We ran PBE0 on Y3Sc2In3N8 (space group Cm) and found that its calculated minimum direct band gap is 2.949 eV.
We ran PBEsol on lithium metasilicate (Li2SiO3) (space group Cmc2_1) (under biaxial strain of -1.2% in the (001) plane) and found that its hole eff. mass (directional harmonic avg.) is 2.497 m0, its E_strain is 1.749 meV/atom and its average in-plane stress (σ_xx + σ_yy)/2 (tensile > 0) is -2.012 GPa.
When RbLaAsCl (space group R3m) is calculated with PBEsol, the calculated minimum direct band gap is 1.712 eV.
In the lab, Bi (R-3m) shows a volume of 35.39 Å³/atom (diffraction). We ran PBEsol on simple cubic Bi (space group Pm-3m) and found that its volume is 33.3 A^3/atom.
We ran r2SCAN on AsTe (space group F-43m) and found that its E_form is 0.51 eV per atom.
We ran r2SCAN on boron nitride (BN) (space group F-43m) (under biaxial strain of -1% in the (001) plane) and found that its E_strain is 3.659 meV/atom and its average in-plane stress (σ_xx + σ_yy)/2 (tensile > 0) is -9.562 GPa.
We ran rev-vdW-DF2 on Si2SbAsTe5 (space group P3m1) (P3m1 order with 30% unlike pairs) and found that its mass density is 5.905 g cm⁻³, its mean nearest-neighbour (NN) spacing is 2.883 Å, its a-axis lattice constant is 4.135 Å and its c is 33.84 Å.
When Li5F3Cl2 (space group R-3m) (at 1.5 GPa) is calculated with r2SCAN, the hole eff. mass (directional harmonic avg.) is 0.857 m0.
When Ca2FeI6 (space group Fm-3m) is calculated with SevenNet-l3i5 (machine-learned potential) (remark: without LO-TO splitting), the ω_max(Γ) is 171 cm-1.
When ScCu3In2O6 (space group C2/m) is calculated with MACE-MPA-0 (machine-learned potential), the E_form is -1.67 eV per atom.
When Co2Ni3CuAl6 (space group Cm) is calculated with r²SCAN+rVV10 (remark: doubtful: it includes the strain energy of another functional's geometry), the E_form is -0.54 eV per atom.
In the lab, unstrained PbTiO3 (tetragonal perovskite, P4mm) shows a highest zone-centre phonon of 626.8 cm⁻¹ (ceramic, 300 K, unpolarised Raman). We ran PBEsol on tetragonal perovskite lead titanate (uniaxial [110] strain of +2.4%) (remark: doubtful; without LO-TO splitting) and found that its ω_max(Γ) is 620 cm-1.